Calculations on orthorhombic AgCuS (silver copper sulfide) (space group Cmcm, no. 63) with r²SCANh yield a volume of 18 Å³ per atom. In the lab, it shows a volume of 18.00 Å³/atom (diffraction).

Calculations on orthorhombic InSBr (indium sulfide bromide) (space group Pmmn, no. 59) with r²SCAN+rVV10 yield a volume of 26 Å³ per atom.